First-principles data

According to PBEsol, trigonal CoCu2Al6 (space group P-3m1) has a heat of formation of -0.22 eV/atom.
According to PBE, NbZn2 (space group Fd-3m) has a volume per atom of 15.1 Å^3/atom. When NbZn2 (P63/mmc) is measured, the volume is 15.02 Å³/atom (diffraction).
According to TPSS, Sr2PbTiO6 (space group P4/mmm) has a volume per atom of 13.9 Å^3/atom.
According to SevenNet-l3i5 (machine-learned potential), trigonal Fe2PdMn (space group P3m1) (biaxially strained by -1% in the (0001) plane) (remark: not the ground state) has an energy relative to the unstrained structure of 7.304 meV atom⁻¹ and an average in-plane stress (tensile positive) of -10.91 GPa.
According to PBEsol, Mn5O8 (space group C2/m) (-2.4% uniaxial strain along [010]) has a net spin moment of 0.08 μB/atom.
According to r2SCAN, tetragonal SrFe2B2O6 (space group I4/mcm) has a net spin moment of 0.00 μB/atom.
According to PET-OMAD-S (machine-learned potential), rhombohedral SnMgSeTe (space group R3m) has an isotropic shear modulus μ (Hill approximation) of 23.81 GPa, a VRH Young's modulus of 61.19 GPa, an elastic constant C11 of 79.07 GPa, an elastic constant C12 of 30.60 GPa, an elastic constant C13 of 35.39 GPa and an elastic constant C33 of 66.12 GPa.
At the PBE level, monoclinic SnGe2S3 (space group Cm) (remark: doubtful: it relaxed to a cell whose proportions differ from the given one's by over 8%) shows a hole effective mass mh* harmonically averaged over directions of 0.284 m0.